With HISS, we obtain for LaCoPoO6 (space group P312) (+4.5% biaxial strain in the (0001) plane) a calculated band gap E_g of 3.06 eV. With HSE06, we obtain for I1 Li6 O5 P1 (space group F-43m) a calculated band gap E_g of 6.86 eV. With vdW-DF-cx, we obtain for Ag1 Ge1 In1 Se4 (space group I-4) a calculated band gap E_g of 0.94 eV. As measured, Ag1 Ge1 In1 Se4 (tetragonal) has a band gap of 1.58 eV. Calculations on the lead cadmium sulfide Pb2CdS3 (space group P-3m1) with DD-r2SCANH yield a calculated band gap E_g of 1.40 eV. With HSE06, we obtain for the magnesium cadmium zinc selenide Mg2Cd2ZnSe5 (space group I-4m2) a calculated band gap E_g of 2.32 eV. Calculations on Br3 Ca1 I1 K2 (space group Cm) (+2% [010] uniaxial strain) with SCAN yield a calculated band gap E_g of 4.22 eV. With r2SCAN, we obtain for the calcium copper tin nitride Ca2CuSnN (space group P4/mmm) a calculated band gap E_g of 0.00 eV. Calculations on the Co-Pt-Al compound Co4PtAl5 (space group P4/mmm) (under +1.12% shear between [110] and [001]) with HSE12s+SOC yield a calculated band gap E_g of 0.00 eV. With LDA, we obtain for Ca2Ta2O7 (space group Fd-3m) a calculated band gap E_g of 2.31 eV. Calculations on As3 Ga6 P2 Sb1 (space group Pmm2) (in the In6P2As3Sb lattice) with LDA yield a calculated band gap E_g of 0.00 eV. With LDA, we obtain for Ca1 I1 O6 Tl1 (space group P312) (in the BaTlO6I lattice) a calculated band gap E_g of 1.24 eV. With LDA, we obtain for the francium barium strontium fluoride Fr2BaSrF6 (space group Fm-3m) (+2% (111) biaxial strain, out-of-plane dimension fixed) a calculated band gap E_g of 5.11 eV. Calculations on gamma-gallium(II) selenide (space group R3m) (under +1.5% shear between [11-20] and [1-100]) with HSE06+D3 yield a calculated band gap E_g of 1.90 eV. In the lab, unstrained GaSe (R3m) shows a band gap of 2.0 eV. With HSE06, we obtain for Mo3P (trimolybdenum phosphide) (space group Pm-3n) (in the V3P lattice) a calculated band gap E_g of 0.00 eV. As measured, unstrained Mo3P (I-42m) has a band gap of 0 eV (a metal, no gap). With WC, we obtain for Ti2N (dititanium nitride) (space group R-3m) (in the Mo2N lattice) a calculated band gap E_g of 0.00 eV. With r2SCAN, we obtain for the Cr-Co-In-Ga compound Cr3Co6InGa2 (space group Immm) a calculated band gap E_g of 0.00 eV.